Within isotropic Eliashberg theory in r²SCAN, monoclinic Sc2Mo2C3 (space group C2/m, No. 12) (spin-orbit: if heavy) is found to have a Tc (isotropic Migdal–Eliashberg) of 0.0 K. Within rev-vdW-DF2, tetragonal BaMg(O2)2 (space group P4/mmm, No. 123) is found to have a net spin moment of 0.0 μB per atom. Bi2O2Se (space group I4/mmm) was studied in DFT-r2SCAN, where its mean atomic volume equals 19 Å3/atom. Experiment gives it a volume of 18.49 Å³/atom (diffraction). Within DFT-r2SCAN, WO3 (space group P6) is found to have a formation energy of -2.3 eV per atom. In the lab, WO3 (P21/c) shows a formation enthalpy of -199 kcal/mol.